Calculated properties

formula & symmetry & case & method & remark & result & expt. \\
\hline
Ta$_3$HfC$_4$ & Pm$\bar{3}$m, cubic & oxygen substituting for carbon (next to 2 Hf and 4 Ta), 1-in-16 replacement & PBE & - & electronic DOS in a window of about ±0.4 eV centered on the Fermi energy 0.313 states/eV per atom & - \\
wolframite-type ScTaO4 & P2/c & (001) surface, 5.1 Å film & PBEsol & - & γ$_{surf}$ 1.41 J/m² & - \\
Co$_3$Fe & C2/c, monoclinic & - & MEAM (force field) & - & bulk modulus 200 GPa & - \\
ordered Sc$_{0.6}$In$_{0.4}$N & Immm, orthorhombic & - & PET-OMAD-S (machine-learned potential) & - & bulk modulus 189 GPa & - \\
β-SbO2 & C2/c & (001) surface, 6.5 Å film & r²SCAN & - & calculated bandgap energy 0.00 eV & bulk SbO2 (Pna21): band gap = 3.26 eV (powder, UV-vis absorption at room temperature) \\
PbSnTa$_6$ & Pm$\bar{3}$, cubic & germanium substituting for lead, 1-in-4 replacement & PBEsol & doubtful & electronic DOS in a window of about ±0.4 eV centered on the Fermi energy 0.876 states/eV per atom & - \\
NbPb$_2$ScO$_6$ & Amm2, orthorhombic & - & PBE & - & a 8.110 Å; lattice parameter b 5.889 Å; unit-cell parameter c 6.023 Å & - \\
TaC & F$\bar{4}$3m, cubic & - & LDA & - & electronic DOS in a window of about ±0.2 eV centered on the Fermi energy 0.365 states/eV per atom; avg. Fermi velocity v$_F$ 6.889 10⁵ m/s & - \\